DFT results

Task: estimate the DFT (r2SCAN) result for hardystonite (Ca2ZnSi2O7).
Answer: total (electronic + ionic) dielectric constant 10.8
When it is measured, the static permittivity is 11 (polycrystal, microwave measurement).

Q: What does DFT (r2SCAN) give for Ca3Ti2O7 [Cmc21, orthorhombic]?
A: The total (electronic + ionic) dielectric constant is 72.0.
Experimentally, it has a static permittivity of 55 (ceramic, 298 K, at 1 MHz).

Q: What does r²SCAN+rVV10 give for Ba3AsP2 [P-62m, hexagonal]?
A: The total (electronic + ionic) dielectric constant is 13.7.

Q: What does DFT (r2SCAN) give for Zr3WN6 [Cmc21, orthorhombic]?
A: The total (electronic + ionic) dielectric constant is 25.4.

Q: What does r²SCAN+U give for Zn2WO4 [C2/c, monoclinic]?
A: The total (electronic + ionic) dielectric constant is 19.6.

Task: estimate the hybrid DFT (HSE06) result for La2CrO6 [C2/c, monoclinic].
Answer: total (electronic + ionic) dielectric constant 17.6

Q: What does DFT (r2SCAN) give for ordered Hf0.5Zr0.5O2 [P-1, triclinic]?
A: The total (electronic + ionic) dielectric constant is 18.7.
When Hf0.5Zr0.5O2 (alloy, mixed orthorhombic/tetragonal) is measured, the static permittivity is 36 (298 K, 10 nm ALD film, oxygen-rich (10 s ozone dose), 1 kHz, zero bias, small-signal capacitance).

Q: What does DFT (r2SCAN) give for AgCd2InS4 [Pmn21, orthorhombic]?
A: The total (electronic + ionic) dielectric constant is 9.1.